DFT results

1. AgCo (P-3m1), iron on the cobalt site (Fe<sub>Co</sub>) (3-fold site), dopant: Fe, 25%: WC density of electronic states g(E) within roughly 0.4 eV on either side of the Fermi level 0.982 states/eV per atom, spin polarization near the Fermi level -65.25 %, total spin moment m<sub>s</sub> of the cell 7.864 μB, highest spin moment of any atom 2.686 μB
2. Heusler NbCo2Al (Fm-3m): HSE03 density of electronic states g(E) within roughly 0.4 eV on either side of the Fermi level 0.243 states/eV per atom, highest spin moment of any atom 1.379 μB [lab value: ordered moment 0.67 μB (for Co)]
3. ordered Fe<sub>3</sub>Ga<sub>0.2</sub>Al<sub>0.8</sub> (P4/mmm), osmium on the iron site (Os<sub>Fe</sub>) (site 3 of 6), dopant: Os, 6.67%: GGA-PBEsol density of electronic states g(E) within roughly 0.4 eV on either side of the Fermi level 0.770 states/eV per atom, spin polarization near the Fermi level -25.98 %, total spin moment m<sub>s</sub> of the cell 32.1 μB, highest spin moment of any atom 2.359 μB
4. BaIr<sub>2</sub>O<sub>8</sub>Sr<sub>3</sub> (Amm2): GGA-PBEsol density of electronic states g(E) within roughly 0.4 eV on either side of the Fermi level 0.446 states/eV per atom
5. Co<sub>4</sub>InSe<sub>8</sub> (F-43m), neutral selenium vacancy defect (Vac<sub>Se</sub>) (4-fold site), supercell of 26 atoms: r2SCAN+rVV10 density of electronic states g(E) within roughly 0.4 eV on either side of the Fermi level 0.539 states/eV per atom
6. Ca2Zn3Ga4Si (P-4m2), neutral Zn vacancy (5-fold site), 30-atom cell: GGA-PBEsol density of electronic states g(E) within roughly 0.4 eV on either side of the Fermi level 0.298 states/eV per atom
7. Cu<sub>2</sub>Ge<sub>2</sub>Np (I4/mmm): DFT-LDA density of electronic states g(E) within roughly 0.4 eV on either side of the Fermi level 1.559 states/eV per atom, spin polarization near the Fermi level 83.23 %, highest spin moment of any atom 3.527 μB [lab value: ordered moment 1.2 μB (ThCr2Si2 type, for Np)]
8. hexagonal B<sub>2</sub>Hf, molybdenum on the hafnium site (Mo<sub>Hf</sub>), 1/8 substitution: HSE density of electronic states g(E) within roughly 0.4 eV on either side of the Fermi level 0.130 states/eV per atom
9. Ru7Rh2Pt5 (P3m1), Au substituting for Pt (site 2 of 5), 20% Au: GGA-PBEsol density of electronic states g(E) within roughly 0.4 eV on either side of the Fermi level 1.125 states/eV per atom
10. NTa (P-62m), silver on the tantalum site (Ag<sub>Ta</sub>) (3-fold site), dopant: Ag, 16.7%: r²SCAN density of electronic states g(E) within roughly 0.4 eV on either side of the Fermi level 0.315 states/eV per atom
11. AsS<sub>5</sub>Sc<sub>6</sub> (C2/m), titanium on the scandium site (Ti<sub>Sc</sub>) (site 2 of 2), dopant: Ti, 4.17%: HSE (remark: doubtful: the cells may differ in a second way, such as a distortion that only some of them made, so their differences needn't come from the stated change) density of electronic states g(E) within roughly 0.4 eV on either side of the Fermi level 0.338 states/eV per atom
12. C<sub>3</sub>Cu<sub>2</sub>S<sub>3</sub> (P-1), boron on the carbon site (B<sub>C</sub>) (site 3 of 3), 1/12 substitution: r²SCAN density of electronic states g(E) within roughly 0.4 eV on either side of the Fermi level 0.234 states/eV per atom
13. GeV<sub>7</sub> (I4/mmm), neutral germanium vacancy defect (Va<sub>Ge</sub>), supercell of 32 atoms: DFT-LDA density of electronic states g(E) within roughly 0.4 eV on either side of the Fermi level 1.352 states/eV per atom
14. B<sub>4</sub>CeNi (I4/mmm), neutral boron vacancy defect (Vac<sub>B</sub>) (4-fold site), supercell of 24 atoms: mBEEF density of electronic states g(E) within roughly 0.4 eV on either side of the Fermi level 1.021 states/eV per atom
15. RuAl12 (Im-3), neutral Ru-on-Al antisite, 26-atom cell: r²SCAN density of electronic states g(E) within roughly 0.4 eV on either side of the Fermi level 0.321 states/eV per atom
16. IrLaNSi (P4/nmm): rev-vdW-DF2 density of electronic states g(E) within roughly 0.4 eV on either side of the Fermi level 0.318 states/eV per atom